Computed values

HSE run on molybdic anhydride (P-1) finished: calculated smallest direct gap = 2.91 eV; vs measured: MoO3 (orthorhombic alpha-MoO3, Pnma): smallest direct gap 3.2 eV (nanostructure, diffuse reflectance spectroscopy)
r2SCAN+rVV10 run on La3SnO2 (I4/mmm) finished: ρ = 6.69 g/cc, energy relative to the most stable decomposition products = 14 meV atom⁻¹, atomisation energy per atom = 6.09 eV atom⁻¹, N(E_F) = 0.35 per eV per atom
r²SCAN run on dysprosium orthogallate (R3m) finished: formation energy = -2.96 eV atom⁻¹
r2SCAN+rVV10 run on TlIn2I3 (P-3m1) finished: mean atomic volume = 36.5 A^3/atom
r²SCAN run on Li16Cu32GaGe3Si12 (Im-3m) finished: reflectance difference between polarizations at 633 nm = 0 points, red-green coordinate a* minus yellow-blue coordinate b* = 64
HSE run on B1 magnesium selenide finished: calculated electronic band gap = 2.66 eV; vs measured: MgSe (zincblende, F-43m): band gap 4.0 eV
r²SCAN run on YRhGe (Pnma) finished: magnetic moment = 0.00 Bohr magnetons per atom
Meep, on r2SCAN with the gap of HSE06 run on TiSi2N4 (P63/mmc) finished: wire-grid polarisation extinction ratio for 193 nm light = 35.6 dB, WGP transmittance at 193 nm = 17 %